Calculated properties

At the GGA-PBEsol level, ScLa2FeO6 (space group R-3) (remark: not the ground state; doubtful) shows a net magnetization of 0.50 μB/atom.
At the PET-MAD-S 1.6+D3(BJ) (machine-learned potential) level, Bi4S4BrCl3 (space group Pm) shows an average volume per atom of 26.2 A^3/atom.
At the revPBE level, a TiTaSiGe(100) slab (space group Pmn21) (film thickness 5.2 Å) (remark: doubtful: it includes the strain energy of another functional's geometry) shows a surface energy per unit area of 1.49 J/m^2.
At the LDA level, a CdZnO2(010) slab (space group Pmc21) (film thickness 18.2 Å) shows an ionization energy of 5.95 eV.
According to LDA, a 2D sheet of InOBr (space group Pmmn) (2-layer) has an electron effective mass of 0.28 m_0.
According to GGA-PBEsol, Zn_Cd^0 (site 3 of 3) in Cd3Zn3S5Se (space group P3m1) (relative to the pure elements, supercell of 36 atoms) has an E_f of -0.46 eV.
According to GGA-PBEsol, a neutral N vacancy (next to 1 Nb and 5 Zr) in Zr3NbN4 (space group Cmmm) (32-atom cell, from the pure elements) has an E_f of 3.09 eV.
According to PBE+D3(BJ), a 2D sheet of LuTlAsCl (space group R3m) (2-layer) has a computed band gap of 1.03 eV.
At the GGA-PBEsol level, a 2D sheet of Ta3MoSe5S3 shows a near-Fermi-level density of states (DOS, window half-width ≈ 0.4 eV) of 0.528 states/eV per atom and a ΔE_mix vs. isostructural 2D Mo4Se5S3 and 2D Ta4Se5S3 of 6.429 meV per atom.
According to GGA-PBE, PtBi2 (space group I4/mmm) has an average volume per atom of 25.7 A^3/atom. When PtBi2 (Pa-3) is measured, the volume is 25.08 Å³/atom (diffraction).
According to r²SCAN, an YB4(100) slab (space group P4/mbm) (film thickness 7.0 Å) has an electron work function of 3.71 eV. Experimentally, YB4 (phase not stated) has a work function of 3.45 eV (1890 K, effective work function, approximate, thermionic emission).
According to HSE06+D3(BJ), v_N^0 (next to 1 Al and 3 Sc) in ScAl2N3 (space group P63mc) (periodic cell with 48 atoms) has a computed widest gap in the density of states around EF of 1.374 eV, a computed HOMO-LUMO energy gap ΔEHL of 0.721 eV, a net magnetic moment of the simulation cell (spin only) of 1 μ_B and a largest atomic spin magnetic moment of 0.074 μ_B.
According to HSE06@PBE, a thin film exposing the (11-20) face of CdHgTe2 (t_film ≈ 7 Å, surface ∥ parent {110}_cubic) has an ionization energy of 5.51 eV.
At the r²SCAN level, Si3CO8 (space group C2) shows a hole effective mass (harmonic mean over directions) of 2.201 m_0, a highest Γ-point phonon frequency of the simulation cell of 1196 cm-1 and a ΔE_mix vs. P41212 SiO2 and P41212 CO2 of 34.14 meV per atom.
According to r²SCAN+rVV10, Sb_Pt in TiPtS2Se2 (space group P-3m1) (1 out of 4) (remark: doubtful) has a near-Fermi-level density of states (DOS, window half-width ≈ 0.4 eV) of 0.266 states/eV per atom.
According to GGA-PBE, Al_Sn in white tin (Sn) (12.5% Al substitution) has a near-Fermi-level density of states (DOS, window half-width ≈ 0.4 eV) of 0.499 states/eV per atom.
According to GGA-PBE, FePt2Ni (space group P4/mmm) has a net magnetization of 1.07 μB/atom.
At the RPBE level, Al_P^0 in Ga2AlPAs2 (space group I-4m2) (biaxially strained by +2% in the (001) plane (ordered-cell indices), supercell of 30 atoms, chemical potentials of the pure elements) (remark: doubtful: it includes the strain energy of another functional's geometry) shows an E_f of 2.60 eV.
According to GGA-PBEsol, Sb substituting for Nb in TaNb2C3 (space group P-3m1) (1 in 8) has a near-Fermi-level density of states (DOS, window half-width ≈ 0.4 eV) of 0.308 states/eV per atom.
At the r²SCAN level, Ge3Si3N8 (space group Imm2) shows a computed widest gap in the density of states around EF of 2.544 eV and a computed HOMO-LUMO energy gap ΔEHL of 2.544 eV.
At the GLLB-SC level, Ge2TeSe (space group Pmc21) (remark: doubtful) shows an electron effective mass of 0.26 m_0.
At the MACE-MPA-0 (machine-learned potential) level, a neutral In vacancy (site 1 of 5) in In5PAs4 (space group Cm) (30-atom cell, from the pure elements) shows an E_f of 2.32 eV.
According to GFN1-xTB (tight binding), a neutral B-on-P antisite in B2NP (space group R3m) (28-atom cell) has a computed widest gap in the density of states around EF of 1.298 eV and a computed HOMO-LUMO energy gap ΔEHL of 0.000 eV.
At the HSE06@PBE level, a gamma-SnF2(001) slab (space group P41212) (film thickness 10.3 Å) shows an ionization energy of 6.22 eV.